Simulation summary

KV4O10 [Pma2] by r²SCAN+U → atomic volume 14 Å³/atom [observed: KV4O10 (Cmcm): volume 13.26 Å³/atom (diffraction)]
rhombohedral CrLaO3 by r²SCAN+U → atomic volume 12 Å³/atom [observed: volume 11.79 Å³/atom (diffraction)]
Mg2ZrO3 [P63/mmc] by r²SCAN → atomic volume 11 Å³/atom
NbGe6 [P-1] by r²SCAN → atomic volume 20 Å³/atom
BaSbAs2 [C2/m] by r²SCAN+rVV10 → atomic volume 30 Å³/atom
PtTiS2 [P3m1] by r²SCAN → atomic volume 18 Å³/atom
ReNaSiO6 [P312] by r²SCAN → atomic volume 12 Å³/atom
Mo2BiO7 [Cmcm] by r²SCAN+rVV10 → atomic volume 13 Å³/atom
YBa3N3 [Pnma] by r²SCAN → atomic volume 23 Å³/atom
VTi2CaN4 [P2/c] by r²SCAN → atomic volume 10 Å³/atom
Nb3As4 [Pnma] by r²SCAN+rVV10 → atomic volume 18 Å³/atom
CuBi [Cmcm] by optB86b-vdW → atomic volume 23 Å³/atom